SrMg2Zr2O7 (Imm2) by DFT-PBEsol -> volume per atom 13 Å³/atom
CuInSSe (I212121) by DFT-HSE06 -> theoretical Eg^dir 1.081 eV [experimental value: CuInSSe (alloy, I-42d): band gap 1.2 eV]
InGa2Sb3 (C222) by PET-MAD-S 1.6+D3(BJ) (machine-learned potential) -> GH 25.30 GPa, E_Hill 64.40 GPa, polycrystalline Poisson's ratio ν (Hill average) 0.273, calculated Vickers hardness (empirical relation) 3.821 GPa, polycrystalline longitudinal sound velocity 3.786 km s⁻¹, S-wave velocity of the polycrystalline material 2.117 km s⁻¹
Na2AuBr (Fm-3m) by vdW-DF-cx -> volume per atom 24 Å³/atom